[r2SCAN] Na2NiRh3B4 in C222: formation energy per atom = -0.3 eV atom⁻¹
[r2SCAN] orthorhombic HfBaSe3 in Pnma, #62: formation energy per atom = -1.9 eV atom⁻¹
[r2SCAN] LiDySb2 in P4/nmm: formation energy per atom = -0.9 eV atom⁻¹
[HSE06] rhombohedral Pd2KS3 in R-3m, #166: formation energy per atom = -0.7 eV atom⁻¹
[r2SCAN] SmGeSb in Cmcm: formation energy per atom = -0.9 eV atom⁻¹
[HSEsol] trigonal SnRb2As2S6 in P-3, #147: formation energy per atom = -0.7 eV atom⁻¹
[PBE] orthorhombic AlZnGd4 in Pmc2_1, #26: formation energy per atom = -0.2 eV atom⁻¹
[r²SCAN+rVV10] monoclinic GaCl3 in P2_1/c, #14, spin-paired calculation: formation energy per atom = -1.4 eV atom⁻¹ [experimental value: GaCl3 (C2/m): formation enthalpy = -525 kJ/mol (298 K, thermochemical tables)]
[r²SCAN+rVV10] trigonal BiBaKCl6 in P-31c, #163: formation energy per atom = -2.0 eV atom⁻¹
[PBE] orthorhombic SnRh2 in Pnma, #62: formation energy per atom = -0.3 eV atom⁻¹
[r2SCAN] tetragonal PtIrBaGe2 in P4/nmm, #129: formation energy per atom = -0.7 eV atom⁻¹
[PBE] H-LaBO3: formation energy per atom = -3.1 eV atom⁻¹
[r²SCAN+U] monoclinic MnSrO2 in P2_1/c, #14: formation energy per atom = -2.5 eV atom⁻¹
[r²SCAN+rVV10] triclinic K3HTeO5 in P1, #1: formation energy per atom = -1.6 eV atom⁻¹
[r²SCAN+rVV10] NdTaO4 in P21/c: formation energy per atom = -3.5 eV atom⁻¹
[r²SCAN+U] LiCoF4 in Pnc2: formation energy per atom = -2.5 eV atom⁻¹
[r²SCAN+U] monoclinic CsMo2O13P3 in P2/c, #13: formation energy per atom = -2.3 eV atom⁻¹
[r2SCAN] monoclinic BeCo2Si in P2_1, #4: formation energy per atom = -0.3 eV atom⁻¹
[r²SCAN+U] triclinic MoFeO5 in P-1, #2: formation energy per atom = -1.5 eV atom⁻¹
[r²SCAN+rVV10] rhombohedral PbSrF6 in R-3, #148: formation energy per atom = -2.9 eV atom⁻¹
[HSE06] trigonal TiTl2F6 in P-3m1, #164: formation energy per atom = -2.9 eV atom⁻¹
[r2SCAN] hexagonal RhThGe in P6_3/mmc, #194: formation energy per atom = -1.0 eV atom⁻¹
[r²SCAN+U] trigonal V2Tl4O7 in P-3m1, #164: formation energy per atom = -1.8 eV atom⁻¹
[vdW-DF3-opt2] monoclinic NbOBr3 in C2, #5, spin-paired calculation: formation energy per atom = -1.4 eV atom⁻¹ [experimental value: NbOBr3 (phase not stated): formation enthalpy = -178.6 kcal/mol (298 K)]
[r2SCAN] tetragonal Ru3CoY2Si4 in P-4m2, #115: formation energy per atom = -0.9 eV atom⁻¹
[PBE] Na2SiAs2 in Ibam: formation energy per atom = -0.4 eV atom⁻¹
[r²SCAN+D4] hexagonal Li6AsI3 in P6_3mc, #186: formation energy per atom = -1.1 eV atom⁻¹
[r²SCAN+U] monoclinic Fe3Ni2F10 in C2/m, #12: formation energy per atom = -2.4 eV atom⁻¹
[PBE] tetragonal Ir3V in I4/mmm, #139: formation energy per atom = -0.5 eV atom⁻¹
[HSE06] CaVHO2 in P4/mmm: formation energy per atom = -2.2 eV atom⁻¹
[PBE] Ba3Gd2Lu2O9 in R3: formation energy per atom = -3.1 eV atom⁻¹
[r2SCAN] CaC2 in Cmcm: formation energy per atom = -0.1 eV atom⁻¹ [experimental value: CaC2 (C11, I4/mmm): formation enthalpy = -59.8 kJ/mol, or -0.207 eV/atom (298 K)]